Simulation summary

HfSnSi₂O₈ [P1] by vdW-DF => calculated E_gap 3.24 eV
ordered HgSe₀.₅Te₀.₅(112̄0) slab [P3m1], thickness t = 6.9 Å by PBE => calculated E_gap 0.98 eV
Ge2SSe [Pmc21], sheet, 1 layer by HSE06 (remark: doubtful: the step to a band edge, which was taken from another method's bands, may not hold here) => calculated E_gap 1.96 eV; vs experiment: bulk Ge2SSe (alloy, Pnma): band gap 1.38 eV (polarised absorption and photoreflectance)
ordered Ge₀.₄Si₀.₆ [C2/m] by HSE06@PBE => calculated E_gap 1.01 eV
In2AlP2As [Imm2], (100) surface, 4.2 Å film by HSE06@PBE => calculated E_gap 2.59 eV
LiO4I [I41/a], sheet, 2 layers by PBE0@PBE => calculated E_gap 4.77 eV
Bi₂SSe₂ [R3̄m], isolated sheet, 1-layer slab by HSE06@PBE => calculated E_gap 1.52 eV
MnFeNi₂(100) slab [I4̄m2], thickness t = 7.1 Å by PBEsol => calculated E_gap 0.00 eV
InTe (indium monotelluride) [Fm3̄m], (001) slab, thickness t = 18.5 Å by PBE => calculated E_gap 0.00 eV; vs experiment: bulk InTe (I4/mcm): band gap 0.22 eV (polycrystal, optical absorption)
MgZnO2 [P3m1] by HSE06@PBE => calculated E_gap 3.47 eV; vs experiment: Mg0.5Zn0.5O (alloy): band gap 4.5 eV (film)
CuPt-ordered In₀.₅Al₀.₅P by PBE0@PBE => calculated E_gap 2.70 eV; vs experiment: In0.5Al0.5P (alloy, F-43m): smallest direct gap 2.61 eV (film, 6e+17 carriers per cm³, p-type cladding layer in laser structure, photoreflectance)
Bi₂Te₃ (bismuth telluride) [R3̄m], isolated sheet, number of layers: 3 by HSE06@PBE => calculated E_gap 0.72 eV; vs experiment: Bi2Te3 (R-3m): band gap 0.1 eV (film, 2 layers, Scanning tunnelling spectroscopy)
CoNiGeSi₃, (112̄0)-oriented slab, around 8 angstroms thick, outermost cobalt swapped out for iridium by LDA => calculated E_gap 0.00 eV
WO₂ (tungsten dioxide) [P6₃/mmc], isolated sheet, number of layers: 2 by GLLB-SC => calculated E_gap 1.86 eV
MoW₂S₆ [Cm] by HSE06@PBE => calculated E_gap 1.48 eV
ordered Zr₀.₅Ti₀.₅O₂(100) slab [I4̄m2], thickness t = 7.8 Å by HSE06 => calculated E_gap 4.65 eV; vs experiment: bulk Zr0.5Ti0.5O2 (alloy, Pbcn): band gap 3.65 eV (diffuse reflectance at room temperature)
P-gold(I) bromide, isolated sheet, 1-layer slab by HSE06 => calculated E_gap 2.99 eV
zinc blende gallium arsenide(110) slab, thickness t = 4.1 Å by HSE06@PBE => calculated E_gap 2.24 eV; vs experiment: bulk GaAs (F-43m): band gap 1.42 eV (300 K, bulk)
ordered Ba₀.₅Sr₀.₅O₂(100) slab [Pmn2₁], thickness t = 10.1 Å by HSE06@PBE => calculated E_gap 3.95 eV
ZrTi2 [P6/mmm], (10-10) surface, 12.1 Å film by PBE => calculated E_gap 0.00 eV
HfS3, sheet by PBEsol => calculated E_gap 0.97 eV
In₃AsSb₂(010) slab [Imm2], thickness t = 20.7 Å by PBE0+D3(BJ) => calculated E_gap 1.13 eV
Ta₂NbN₃, (101̄0)-oriented slab, ca. 9 Å thick, in the ordered crystal's own setting by LDA => calculated E_gap 0.00 eV
Ge₂BiSb₃Te₈ [Pm] by HSE06@PBE (remark: doubtful: the step to a band edge, which was taken from another method's bands, may not hold here) => calculated E_gap 0.44 eV